Computed values

Crystal	Symmetry	Case	Theory	Remark	Result	measured
YNi2CuGa4	R-3m	(11-20) surface, 10.1 Å film	GGA-PBEsol	-	WF 4.30 eV	-
cubic rubidium hexafluorotitanate	Fm3̄m	substitutional sulfur on the fluorine site (SF), 1 in 24	HISS	doubtful	theoretical widest DOS gap near the Fermi level EF 3.171 eV	-
Ba₃LaSn₂O₉	P3̄m1	substitutional indium on the tin site (InSn), 1 in 4	WC	-	density of states within about 0.4 eV of the Fermi energy 0.714 states/eV per atom	-
La₂AgP₂O(110)	C2/m	8.0 Å film	HSE	-	specific surface energy 1.03 J m-2	-
HfPtSe₂Te₂	P3̄m1	-	r²SCAN+rVV10	-	lattice constant a 3.818 Å; unit-cell edge length c 12.08 Å	-
Y₂Ir₃PtSi₄	C222	substitutional tin on the silicon site (SnSi) (site 3 of 3), 1 in 12	TM	doubtful: it includes the strain energy of another functional's geometry	substitutional energy 1.46 eV	-
AuInSn	P6₃mc	substitutional zinc on the gold site (ZnAu), 1 in 8	r²SCAN	-	lattice constant a 4.527 Å; unit-cell edge length c 8.209 Å; ⟨dNN⟩ (dopant site, 7-fold coordination) 2.866 Å; ΔV/V (per-atom volumes) -0.200 %	-
Tl₂PdCuF₆	I4/mmm	neutral fluorine self-interstitial (Fᵢ), 30-atom cell	mBEEF	doubtful: the average over energy may be far from the value at the Fermi level itself, and can even change the other way	density of states within about 0.4 eV of the Fermi energy 0.283 states/eV per atom	-
Fe₃Co₂Pd(101)	P4/mmm	10.4 Å film	rMS-RPBEl	-	net magnetic moment μ 2.16 μB/atom	-
HfPt₂Au	-	(110) film, about 12 Å thick, with Cu for the outermost Au	HSE	-	density of states within about 0.2 eV of the Fermi energy 0.288 states/eV per atom	-
CuPdCo₈Ni	Cm	-	HSE	doubtful: it relaxed to a cell whose proportions differ from the given one's by over 8%	heat of formation -0.17 eV/atom	-
Sc12TiIn3	P4/mmm	Al substituting for In (site 1 of 2), 1 in 6	vdW-DF3-opt2	-	density of states within about 0.4 eV of the Fermi energy 1.428 states/eV per atom	-
PdNi₇GeSi₇	Pm	-	GGA-PBEsol	-	density of states within about 0.4 eV of the Fermi energy 0.287 states/eV per atom	-
orthorhombic antimony triselenide	Pnma	-	HSE06+D3	-	volume per atom 27.6 A^3/atom	volume 27.09 Å³/atom (diffraction)
Cu₃AgIn₄Te₈	R3m	-	GGA-PBEsol	-	heat of formation -0.18 eV/atom	-
Zr3TiFe4H4	Fmm2	-	PBEsol+SOC	-	net magnetic moment μ 0.32 μB/atom	-